Hf3ReS8 [Pmm2, no. 25]
functional: PBE+D3(BJ)
formation energy: -1.24 eV/atom

LiZnPSe<sub>4</sub> [I-4]
functional: PBEsol
formation energy: -0.48 eV/atom

Nd<sub>2</sub>Ti<sub>2</sub>O<sub>5</sub>Se [P4/mmm]
functional: SevenNet-l3i5 (machine-learned potential)
formation energy: -2.73 eV/atom

Sc<sub>2</sub>V<sub>2</sub>NiAu [P4/mmm]
functional: PBEsol
formation energy: -0.15 eV/atom

Ni<sub>2</sub>HgSi [P4/mmm]
functional: PBE
formation energy: -0.19 eV/atom

Pr<sub>2</sub>CdTiO<sub>6</sub> [Fm-3m]
functional: r²SCAN
remark: doubtful: it includes the strain energy of another functional's geometry
formation energy: -2.79 eV/atom

RuNi<sub>3</sub>Ge<sub>2</sub>Si<sub>2</sub> [Pm]
functional: PET-OMat-S (machine-learned potential)
formation energy: -0.36 eV/atom

La<sub>2</sub>AsF<sub>2</sub>Cl [P4mm]
functional: PET-MAD-S 1.6 (machine-learned potential)
formation energy: -3.18 eV/atom

Bi<sub>4</sub>CoAl<sub>7</sub>O<sub>18</sub> [P2]
functional: PBE+U
formation energy: -2.68 eV/atom

MgScLuO<sub>4</sub> [I4mm]
functional: PBE
formation energy: -2.88 eV/atom

SrZnHf2O6 [P4/mmm]
functional: LDA
formation energy: -3.02 eV/atom

TaNb3N4 [P-6m2]
functional: PBE
formation energy: -1.13 eV/atom

PbTiCSn [P3m1]
functional: PET-OMat-S (machine-learned potential)
formation energy: 0.47 eV/atom

CaHgCl<sub>3</sub> [R3c]
functional: PET-MAD-S 1.6 (machine-learned potential)
formation energy: -1.72 eV/atom

IrCo<sub>5</sub> [C2/m]
functional: PBEsol
formation energy: 0.05 eV/atom

La<sub>3</sub>YO<sub>4</sub>Cl<sub>4</sub> [I4mm]
functional: PBE
formation energy: -3.16 eV/atom

alpha-quartz silica
functional: LAK
remark: doubtful: it includes the strain energy of another functional's geometry
formation energy: -3.06 eV/atom
experiment: formation enthalpy -911 kJ/mol (α quartz, 298.15 K)

GaB<sub>3</sub>N<sub>2</sub>Sb<sub>2</sub> [Pmm2]
functional: PET-OMat-S (machine-learned potential)
remark: doubtful: it includes the strain energy of another functional's geometry
formation energy: 0.58 eV/atom

Os2HgZn4Ga [R-3m]
functional: PBE
formation energy: 0.39 eV/atom

WRu3 [Pmmm]
functional: PBEsol
formation energy: 0.07 eV/atom

ordered Mg<sub>0.25</sub>Zn<sub>0.75</sub>O [P3m1]
functional: WC
remark: doubtful: it includes the strain energy of another functional's geometry
formation energy: -1.91 eV/atom

ZrNb<sub>2</sub>IrSi<sub>4</sub> [Pm]
functional: PBEsol
formation energy: -0.61 eV/atom

ordered InTe<sub>0.5</sub>Se<sub>0.5</sub> [R3m]
functional: LDA
formation energy: -0.36 eV/atom

O3-nickel dioxide, R-3m starting geometry
functional: LDA
formation energy: -0.97 eV/atom

strontium zirconate [Imma]
functional: vdW-DF
formation energy: -3.59 eV/atom
experiment: SrZrO3 (Pnma): formation enthalpy -1767.3 kJ/mol (298 K)

Pb<sub>4</sub>C<sub>3</sub>Ge [P3m1]
functional: r²SCAN
remark: doubtful: it includes the strain energy of another functional's geometry
formation energy: 1.18 eV/atom

Ga<sub>7</sub>P<sub>4</sub>As<sub>2</sub>Sb [R3m]
functional: PBE
formation energy: -0.32 eV/atom

SrMnAsBi [I4/mmm]
functional: PET-OMat-S (machine-learned potential)
formation energy: -0.48 eV/atom

RuSe2 [Pnnm]
functional: SevenNet-l3i5+D3(BJ) (machine-learned potential)
formation energy: -0.44 eV/atom
experiment: RuSe2 (Pa-3): formation enthalpy -160 kJ/mol (at 298 K, from decomposition pressures)

SnGeSe4 [P21/c]
functional: PET-OMat-S (machine-learned potential)
formation energy: -0.15 eV/atom

ordered Mg<sub>0.75</sub>Zn<sub>0.25</sub>Se [Cm]
functional: r²SCAN
remark: doubtful: it includes the strain energy of another functional's geometry
formation energy: -1.30 eV/atom

Ca2NiWO6 [Fm-3m]
functional: PBE
remark: doubtful: it includes the strain energy of another functional's geometry
formation energy: -2.28 eV/atom